Calculated properties

[hybrid DFT (HSE06)] Hf₂SnBi₃ [P4̄m2, no. 115]: density of states within about 0.4 eV of the Fermi level = 0.342 states/eV per atom
[hybrid DFT (HSE06)] TiReSn₂S₈ [C2/m, no. 12], lattice parameters set to ZrReSn₂S₈ values: density of states within about 0.4 eV of the Fermi level = 0.338 states/eV per atom
[DFT (r2SCAN)] Ti2Si [I4/mcm]: density of states within about 0.4 eV of the Fermi level = 0.562 states/eV per atom
[optB88-vdW] Cu2VTe3S [Cm]: density of states within about 0.4 eV of the Fermi level = 0.488 states/eV per atom
[r²SCAN+SOC] SrPd₅ [P6/mmm, no. 191]: density of states within about 0.4 eV of the Fermi level = 0.818 states/eV per atom
[MS2] Ag₂PbSTe₂ [Cmc2₁, no. 36]: density of states within about 0.4 eV of the Fermi level = 0.514 states/eV per atom
[r²SCAN+SOC] ordered BaZn₀.₂₅Cd₀.₇₅Sn [Imm2, no. 44]: density of states within about 0.4 eV of the Fermi level = 0.278 states/eV per atom
[optPBE-vdW] MgLa₂GaN [P4/mmm, no. 123]: density of states within about 0.4 eV of the Fermi level = 0.517 states/eV per atom
[DFT (r2SCAN)] In3Al3PN5 [P3m1]: density of states within about 0.4 eV of the Fermi level = 0.088 states/eV per atom
[DFT (r2SCAN)] La2ScInN [P4/mmm]: density of states within about 0.4 eV of the Fermi level = 0.738 states/eV per atom, highest zone-centre vibration of the computed cell = 379.6 cm⁻¹
[DFT (r2SCAN)] L12-ordered Ni₃Co: density of states within about 0.4 eV of the Fermi level = 1.011 states/eV per atom, spin polarisation near the Fermi level = -74.83 %, largest spin moment on one atom = 1.947 μB [experimental value: Ni3Co (alloy, Fm-3m): ordered moment 1.9 μB (for Co, neutron diffuse scattering)]
[HISS] V₃In [P4/mmm, no. 123]: density of states within about 0.4 eV of the Fermi level = 0.475 states/eV per atom, highest zone-centre vibration of the computed cell = 316.9 cm⁻¹